Cs₃Ga₂S₄ in C2/c was studied in r²SCAN+rVV10, where its atomic volume equals 32.2 Å3/atom.
Within r²SCAN, CaCu3Ga2Nb2O12 in Pn-3 is found to have an atomic volume of 10.4 Å3/atom.
Within r²SCAN+rVV10, K₃NbO₂S₂ in Fmm2 is found to have an atomic volume of 24.7 Å3/atom.
Within r²SCAN, MoFeB in Pnma is found to have an atomic volume of 10.5 Å3/atom.
ZrPtGa2 in Cmcm was studied in r²SCAN, where its atomic volume equals 16.8 Å3/atom.
LiPd₂Au₅ in I4/mmm was studied in r²SCAN, where its atomic volume equals 16.4 Å3/atom.
Lu2CuPo2O6(SO4)2 in P-1 was studied in r²SCAN+U, where its atomic volume equals 14.1 Å3/atom.
germanium oxide (GeO₂) in P6₃22 was studied in r²SCAN, where its atomic volume equals 17.5 Å3/atom. In experiments on GeO2 (P42/mnm), the volume is 9.22 Å³/atom (diffraction).
Ag4Al3 in Immm was studied in r²SCAN, where its atomic volume equals 16.3 Å3/atom.
selenium monosulfide (SeS) in Fddd was studied in r²SCAN+rVV10, where its atomic volume equals 35.5 Å3/atom.
Within r²SCAN, praseodymium(III) formate (Pr(HCO₂)₃) in R3m is found to have an atomic volume of 10.4 Å3/atom. Experiment gives it a volume of 10.25 Å³/atom (296 K, diffraction).
Within r²SCAN, CaMg₄Ge₂ in P4₂/mnm is found to have an atomic volume of 22.0 Å3/atom.